Compound & Symmetry & Case & Theory & Remark & Result & observed \\
\hline
Au$_3$PSSe$_3$ & Cm & - & PET-OMat-S (machine-learned potential) & - & Voigt–Reuss–Hill shear modulus 12.47 GPa; Young's modulus (Voigt–Reuss–Hill average) 31.86 GPa; ν$_{VRH}$ 0.278; polycrystalline longitudinal elastic wave velocity v$_l$ 2.345 km/s; aggregate shear-wave velocity V$_S$ 1.301 km/s; Debye temperature derived from elastic moduli 147.3 K & - \\
Zn4SeTe3 & R3m & - & PET-OMAD-S (machine-learned potential) & without LO-TO splitting & highest-frequency Γ mode without LO–TO splitting 218 1/cm & - \\
diamond (C) & - & uniaxial [111] strain of -2.4% & SCC-DFTB (tight binding) & - & cell volume per atom 5.5 Å^3/atom & unstrained C (Fd-3m): volume = 5.67 Å³/atom (323 K, diffraction) \\
CsPb$_2$F$_5$ & I4/mmm & uniaxial [100] strain of -1.6% & DD-r²SCANH & - & calculated band gap E$_g$ 6.41 eV & - \\
NiPt$_5$Cu$_4$Ga$_2$ & C2/m & under 12 GPa & r²SCAN+SOC & - & density of electronic states g(E) within roughly 0.4 eV on either side of the Fermi level 0.387 states/eV per atom & - \\
Na2MgZnSbAs & Pmm2 & - & PET-OMAD-S (machine-learned potential) & doubtful: the cell and its end members may not have kept one structure & mixing enthalpy with respect to P-4m2 Na$_2$MgZnAs$_2$ and P-4m2 Na$_2$MgZnSb$_2$ 10.03 meV per atom & - \\
2H-SnS$_2$ & - & - & r²SCAN+D3(BJ) & - & cell volume per atom 23.0 Å^3/atom & - \\
HfPt$_2$Se$_6$ & R-3 & same cell size and shape as HfPt$_2$S$_6$ & rVV10 & - & frequency of the lowest Γ-point optical mode (negative values denote imaginary frequencies) -57.18 1/cm & - \\
Ru2PdSi2 & P4/mbm & - & SevenNet-0 (machine-learned potential) & without LO-TO splitting & highest-frequency Γ mode without LO–TO splitting 371 1/cm & - \\
BaSrBi$_2$O$_2$Se$_3$ & Cm & - & MACE-MPA-0 (machine-learned potential) & - & frequency of the lowest Γ-point optical mode (negative values denote imaginary frequencies) 28.90 1/cm & - \\
Pt$_2$CuLi & Fm-3m & - & DFT (LDA) & - & cell volume per atom 12.6 Å^3/atom & - \\
Bi$_2$O$_2$S & P-3m1 & - & DFT (r2SCAN) & - & frequency of the lowest Γ-point optical mode (negative values denote imaginary frequencies) 65.44 1/cm & - \\
Co3Ga & I4/mmm & - & hybrid DFT (HSE06) & - & density of electronic states g(E) within roughly 0.4 eV on either side of the Fermi level 0.403 states/eV per atom; spin polarisation in the vicinity of the Fermi level -39.44 %; maximum atom-resolved spin moment 2.205 Bohr magnetons & - \\
Pb2Sn2S3Se & R-3m & -1.5% uniaxial strain along [0001] & DFT (r2SCAN) & - & E(ε) − E(0) 0.990 meV per atom; uniaxial stress (+ tensile, − compressive) -0.799 GPa & - \\
Ga$_7$P$_4$As$_2$Sb & R3m & - & hybrid DFT (HSE06) & - & calculated band gap E$_g$ 0.57 eV & - \\
rock-salt CaO & - & (110) plane strained biaxially by -1% & MGGAC & - & calculated band gap E$_g$ 4.45 eV & unstrained CaO (Fm-3m): band gap = 7.03 eV \\